DFT results

YAgSe2 in R-3m was studied in DFT-r2SCAN, where its effective mass of electrons equals 0.81 m_e.

LaNiO6Cl in P312 was studied in CHGNet 0.3.0 (machine-learned potential) (remark: not the ground state; without LO-TO splitting), where its maximum zone-center phonon frequency (no LO-TO splitting) equals 785 cm^-1.

Within DFT-PBEsol, Sr<sub>2</sub>Fe<sub>3</sub>O<sub>5</sub> in #65 ((001)-layered antiferromagnetic order) is found to have a net magnetization of 0.00 μB/atom.

Within DFT-r2SCAN, Ir<sub>3</sub>Pt<sub>4</sub>Cu in #123 is found to have a crystallographic density D<sub>x</sub> of 20.43 g/cm^3, a mean NN distance of 2.709 Å, a unit-cell edge length a of 2.754 Å, a unit-cell parameter c of 15.22 Å and an average distance from the Ir site to its 12 nearest neighbors of 2.747 Å.

Co<sub>3</sub>Pd in #187 (without spin polarization) was studied in DFT (LDA) (remark: doubtful: it includes the strain energy of another functional's geometry), where its total energy with respect to the ferromagnetically initialised solution equals 213.5 meV per Co atom.

Within DFT-r2SCAN, ZnSiO<sub>3</sub> in #38 (remark: doubtful) is found to have a harmonic mean of the directional hole effective masses of 1.846 m_e.

Within DFT-HSE06, Ru2AgNiAl4 in P4mm is found to have a D(E) averaged from about 0.2 eV below to about 0.2 eV above E<sub>F</sub> of 0.280 states/eV per atom.

NbCo<sub>4</sub>Al<sub>3</sub> in #139 was studied in r2SCAN+rVV10, where its net magnetization equals 0.28 μB/atom.

Mg<sub>2</sub>Sn<sub>2</sub>S<sub>3</sub>Se in #166 was studied in MS0, where its cell volume per atom equals 21.7 Å³/atom.

ordered In<sub>0.6</sub>Al<sub>0.4</sub>P in #160 (ε<sub>biax</sub> = -2% in the (11-20) plane) was studied in optPBE-vdW, where its theoretical minimum direct energy gap equals 1.268 eV. In experiments on In0.6Al0.4P (alloy, P63mc), the band gap is 2.23 eV (nanostructure, 300 K, photoluminescence).

Within DFT-PBEsol, TiCo<sub>4</sub>Pt in #216 (under biaxial strain of -1.5% in the (111) plane, other dimensions fixed) is found to have a mean NN distance of 2.422 Å, a shortest Co–neighbor distance in the first coordination shell of 2.284 Å and a maximum first-shell bond length around cobalt of 2.326 Å.

Within BLYP, GaScAl<sub>2</sub>N<sub>4</sub> in #119 is found to have a theoretical bandgap energy of 1.27 eV.